DFT results

Calculations on Li2Zn3Al [No. 166] with N12 yield a computed band gap of 0.0 eV.
Calculations on Ti2PdAg [No. 123] with WC yield a computed band gap of 0.0 eV.
Calculations on BaTiWO6 [No. 149] with DD-RSH-CAM yield a computed band gap of 6.0 eV.
With DFT (r2SCAN), we obtain for CoCuSn8 [No. 21] a computed band gap of 0.0 eV.
With hybrid DFT (HSE06), we obtain for Ba3Sc4O9 [No. 166] (in the Ba3Lu4O9 lattice) a computed band gap of 4.6 eV.
With HSE06+D3(BJ), we obtain for CdI2-type silicon disulfide (uniaxially strained by +0.75% along [11-20]) a computed band gap of 2.2 eV.
With M06, we obtain for Mg5HgO6 [No. 10] a computed band gap of 3.9 eV.
Calculations on RhLiCu4 [No. 216] with hybrid DFT (HSE06) yield a computed band gap of 0.0 eV.
With HISS, we obtain for ordered WGe0.5Si1.5 [No. 38] a computed band gap of 0.0 eV.
Calculations on SrPb2Bi [No. 123] with OFR2 yield a computed band gap of 0.0 eV.
With HSEsol, we obtain for V3Mo2 [No. 69] a computed band gap of 0.0 eV.
Calculations on H5NCl2 [No. 44] (pressure: 8 GPa) with HSE06+D3 yield a computed band gap of 7.7 eV.
Calculations on Ba2Ca2BiTe2Br [No. 139] with DFT (PBEsol) yield a computed band gap of 0.4 eV.
Calculations on LaGaAl3 [Fmm2] with HISS yield a computed band gap of 0.0 eV.
Calculations on Al4N3P [P3m1] (at 6 GPa) with hybrid DFT (HSE06) yield a computed band gap of 0.0 eV.
Calculations on Hg3Zn3S4Se2 [No. 156] with hybrid DFT (HSE06) yield a computed band gap of 1.2 eV.
With DFT-LDA, we obtain for K2CdGeS4 [No. 82] a computed band gap of 2.2 eV.
Calculations on MgGa4P4S [No. 160] (in the CdGa4P4S lattice) with RS-DDH yield a computed band gap of 2.0 eV.
In the lab, MoO3 (orthorhombic alpha-MoO3, Pnma) shows a band gap of 3.2 eV. With hybrid DFT (HSE06), we obtain for molybdic oxide [No. 173] a computed band gap of 3.6 eV.
Calculations on ordered W0.5Mo0.5Al [No. 65] with OFR2 yield a computed band gap of 0.0 eV.
Calculations on GeSb2Se4 [No. 166] (pressure: 1 GPa) with hybrid DFT (HSE06) yield a computed band gap of 0.3 eV.
With hybrid DFT (HSE06), we obtain for CaNiZn [No. 74] a computed band gap of 0.0 eV.
With GAM, we obtain for CaAuSb [P63mc] (+1.2% uniaxial strain along [1-100]) a computed band gap of 0.0 eV.
With hybrid DFT (HSE06), we obtain for rock-salt ScSe [Fm-3m] (+0.75% biaxial strain in the (110) plane) a computed band gap of 0.0 eV.
When unstrained InSb (sphalerite, F-43m) is measured, the band gap is 0.17 eV (300 K, direct). With PBE0, we obtain for indium(III) antimonide (uniaxially strained by +1.2% along [001]) a computed band gap of 0.8 eV.
Calculations on double perovskite Ba2ScNbO6 with PBE0 yield a computed band gap of 5.0 eV.
Calculations on VIrCo [No. 194] (+1.5% biaxial (0001) strain at constant perpendicular cell length) with hybrid DFT (HSE06) yield a computed band gap of 0.0 eV.
With HISS, we obtain for Sc4In2AlN7 [R3m] a computed band gap of 2.7 eV.
Calculations on ordered Mg0.75Zn0.25O [No. 215] with EV93 yield a computed band gap of 3.2 eV.
When Ni2B (I4/mcm) is measured, the band gap is 0 eV (metallic, no gap). With v2-sregTM, we obtain for dinickel boride [No. 140] a computed band gap of 0.0 eV.
Calculations on Rb2NbSeI2Br3 [Fmm2] with hybrid DFT (HSE06) yield a computed band gap of 1.9 eV.
As measured, RuGa2 (Fddd) at ambient pressure has a band gap of 0.42 eV. Calculations on RuGa2 [Fddd] (at 3 GPa) with DFT (PBEsol) (remark: doubtful: the gap is so narrow that the bands may be crossed or inverted) yield a computed band gap of 0.1 eV.